First-principles data

crystal & space group & theory & result & lab value \\
\hline
orthorhombic HfY2O5 & Cmcm & the RPA on the volume (on r²SCAN's orbitals) & RPA atomic volume 15.44 Å3/atom & - \\
tetragonal VTe & P4/nmm & r²SCAN+rVV10 & volume 25.4 Å3/atom & VTe (P63/mmc): volume 20.61 Å³/atom (diffraction) \\
hexagonal InRhPr(11-20) surface & P-62m & DFT (r2SCAN) & specific surface energy 1.16 J/m^2 & - \\
hexagonal Ni5Lu & P6/mmm & DFT (r2SCAN) & bulk modulus B0 173 GPa & - \\
monoclinic Hf8C3N4 & C2/m & the RPA on the bulk modulus (on r²SCAN's orbitals) & bulk modulus K calculated within the RPA 249 GPa & - \\
rhombohedral Cs6OCl4 & R-3c & DFT (r2SCAN) & mean sound velocity (Debye average) 1.58 km s⁻¹; highest acoustic velocity v_max over all propagation directions 2.71 km s⁻¹; speed of the slowest acoustic mode in its slowest direction 1.31 km s⁻¹; polycrystalline specific acoustic impedance ρv_L 9.2 MRayl; Cahill–Watson–Pohl κL,min at room temperature 0.25 W/m-K & - \\
cubic Cs2SiH6 & Fm-3m & hybrid DFT (HSE06) & theoretical minimum vertical gap between the valence and conduction bands 3.79 eV & - \\
rhombohedral ScKTe2(10-11) surface & R-3m & DFT (r2SCAN) & specific surface energy 0.38 J/m^2 & - \\